Computed values

Crystal, Symmetry, System, Functional, Remark, Result, experiment
Rb₂GeS₃, "C2/m, #12", biaxially strained by +1% in the (100) plane, MACE-MPA-0+D3(BJ) (machine-learned potential), -, volume per atom 30.9 Å³/atom, "unstrained Rb2GeS3 (C2/m): volume 30.40 Å³/atom (296 K, diffraction)"
CdSn2ZnO4, I4mm, -, MACE-MPA-0 (machine-learned potential), doubtful: it includes the strain energy of another functional's geometry, formation energy -1.19 eV atom⁻¹, -
NiAl intermetallic, "R3̄m, #166", -, r2SCAN meta-GGA, -, density of states N(E) averaged over approximately EF ± 0.2 eV 0.372 states/eV per atom; average Fermi velocity 6.718 10⁵ m/s, -
MgCd₃S₂Se₂, "Cm, #8", "-3% biaxial strain parallel to (001), zero out-of-plane strain", DFT (PBEsol), -, mean nearest-neighbour (NN) spacing 2.476 Å; shortest center-to-vertex distance in the S coordination polyhedron 2.425 Å; distance from S to its farthest first-shell neighbor 2.511 Å, -
titanium molybdenum nitride (TiMoN₂), "P6̄, #174", uniaxial strain ∥ [112̄0]: +1%, DFT-LDA, -, calculated band gap 0.00 eV, -
beta-FeB, -, biaxially strained by -2% in the (001) plane, MACE-MPA-0 (machine-learned potential), -, volume per atom 7.6 Å³/atom, "unstrained FeB (Pnma): volume 8.23 Å³/atom (300 K, diffraction)"
ZnTe, P63mc, +1.5% uniaxial strain along [11-20], MACE-MPA-0 (machine-learned potential), -, strain energy 1.150 meV per atom; axial stress under uniaxial loading (tensile positive) 0.820 GPa, -
AgCu₁₁Al₄ intermetallic, "P4̄m2, #115", biaxially strained by +1.5% in the (001) plane, DFT (PBE), -, calculated band gap 0.00 eV, -
Al₃B₅N₈, "Pmm2, #25", under 2 GPa, vdW-DF-cx, -, volume per atom 9.5 Å³/atom, -
Ca4CI4, I4/mmm, at 3 GPa, r2SCAN meta-GGA, -, relative volume change -6.841 %, -
Lu3Si2F, P-4m2, -, PET-MAD-S 1.6 (machine-learned potential), doubtful: it relaxed to a cell whose proportions differ from the given one's by over 8%, stiffness matrix element C11 88.94 GPa; stiffness matrix element C12 72.63 GPa; stiffness matrix element C13 71.70 GPa; stiffness matrix element C33 101.0 GPa; stiffness matrix element C44 -3.38 GPa, -
GeSiO4, P-421m, +1.2% biaxial strain in the (001) plane, DFT (PBEsol), -, out-of-plane strain normal to (001) -0.651 %, -
calcium zinc platinum oxide (CaZnPt₃O₈), "R3m, #160", -, MACE-MPA-0 (machine-learned potential), -, stiffness matrix element C44 13.53 GPa; isotropic Poisson ratio (VRH) 0.377; polycrystalline P-wave velocity 4.466 km/s; vt (polycrystal) 1.984 km/s; Debye temperature ΘD from the average sound velocity 284.5 K, -
Sr2Ca2Bi2O, Imm2, -, r2SCAN meta-GGA, -, compression modulus 39 GPa, -
lead zirconium hafnium oxide (Pb₂ZrHfO₆), "Pmm2, #25", uniaxial strain ∥ [001]: -1.6%, DFT (PBE), -, a-axis lattice constant 4.174 Å; lattice parameter b 8.352 Å; c-axis lattice parameter 4.197 Å; calculated density 8.854 g cm⁻³; mean nearest-neighbour (NN) spacing 2.154 Å; shortest center-to-vertex distance in the O coordination polyhedron 1.987 Å, -
scandium gallium aluminum nitride (Sc₃GaAlN₅), "Cm, #8", -, DFT (PBEsol), -, static εr 52.4, -
ZrSnSe4, Cmmm, at 6 GPa, DFT (PBEsol), -, density of states N(E) averaged over approximately EF ± 0.2 eV 0.162 states/eV per atom, -
zinc tin arsenide (ZnSnAs₂), "P3m1, #156", -, DFT (PBEsol), -, calculated band gap 0.00 eV, "ZnSnAs2 (sphalerite): band gap 0.7 eV (298 K, approximate, high-temperature form)"
CdZn2O3, Cmc21, +1% biaxial strain in the (001) plane, DFT (PBE), -, distance from O to its farthest first-shell neighbor 2.254 Å; out-of-plane strain normal to (001) -1.034 %, -
cadmium vanadium oxide (CdVO₃), "Cmmm, #65", -, DFT (PBEsol), -, minimum optical phonon frequency ω_min at the Γ point (imaginary modes negative) -183.3 cm-1, -
SnTi2TeS2Se3, -, sheet, r2SCAN meta-GGA, doubtful, workfunction 5.56 eV, -
KSbO3, Pnma, -, PET-OMAD-S (machine-learned potential), doubtful, volume per atom 12.6 Å³/atom, KSbO3 (R-3): volume 15.11 Å³/atom (diffraction)
GaSb₄As₅, "Cm, #8", -, PET-OMAD-S (machine-learned potential), -, formation energy 0.04 eV atom⁻¹, -
lanthanum aluminum germanide (LaAlGe), "I4₁md, #109", uniaxial strain ∥ [110]: +0.75%, DFT (PBE), -, volume per atom 23.9 Å³/atom, unstrained LaAlGe (I41md): volume 23.23 Å³/atom (diffraction)
Ti₂SiN, "R3̄m, #166", biaxially strained by +2.25% in the (112̄0) plane, PET-OMat-S (machine-learned potential), -, volume per atom 12.9 Å³/atom, -
rutile GeO₂, -, biaxially strained by -1% in the (001) plane, DFT (PBE), -, hole effective mass mh* harmonically averaged over directions 1.232 m_e, -
PtFe₆Ge₂O₉, "I4̄2m, #121", -, PBE+U, -, volume per atom 13.8 Å³/atom, -
half-Heusler ZrCoSb, -, at the lattice parameters of ZrCoBi, DFT (PBEsol), -, hole effective mass mh* harmonically averaged over directions 1.279 m_e; largest local magnetic moment (spin contribution) 0.000 μB, -
BP, "P6̄m2, #187", -, rev-vdW-DF2, -, minimum optical phonon frequency ω_min at the Γ point (imaginary modes negative) 42.72 cm-1, -
TmCd, Pm-3m, on the lattice of TmZn, PET-OMat-S (machine-learned potential), without LO-TO splitting, highest optical phonon frequency at Γ 138 cm-1, -
WReTe4, P-6m2, -, optB88-vdW, doubtful: it includes the strain energy of another functional's geometry, formation energy 0.21 eV atom⁻¹, -
In4Se3S, P3m1, -, optB86b-vdW, -, calculated Eg^dir 0.319 eV, -